Simulation summary

compound & space group & experiment & functional & aggregate shear modulus [GPa] & E$_{iso}$ [GPa] & isotropic transverse contraction ratio & elastic stiffness constant C$_{11}$ [GPa] & elastic stiffness constant C$_{12}$ [GPa] & elastic stiffness constant C$_{13}$ [GPa] \\
\hline
orthorhombic CuFe$_{2}$S$_{3}$ & - & - & DFT-HSE06 & 23.3 & 62.3 & 0.338 & 96.1 & 41.1 & 44.3 \\
H-phase Ti$_{2}$AlN & - & shear modulus = 112 GPa (ultrasonic pulse echo), Young's modulus = 235 GPa (ceramic, approximate, 96 wt% pure, hot-pressed at 1300 C, ultrasonic), Poisson's ratio = 0.238 (ultrasonic pulse echo) & rev-vdW-DF2 & 121 & 289 & 0.199 & 317 & 70.1 & 93.6 \\
zircon-type holmium orthovanadate & - & C11 = 246.4 GPa & RPBE & 47.9 & 127 & 0.320 & 205 & 39.7 & 77.8 \\
α-Al2O3 & R-3c & shear modulus = 162 GPa (α (corundum), ceramic, 99.9% pure), Young's modulus = 390 GPa (α, ceramic), Poisson's ratio = 0.22 (α (corundum), 293 K), C11 = 497.35 GPa (trigonal, single crystal, 300 K), C12 = 158 GPa (sapphire, single crystal), C13 = 110.9 GPa (sapphire, single crystal, 298 K, resonance) & revPBE & 140 & 347 & 0.238 & 433 & 144 & 99.9 \\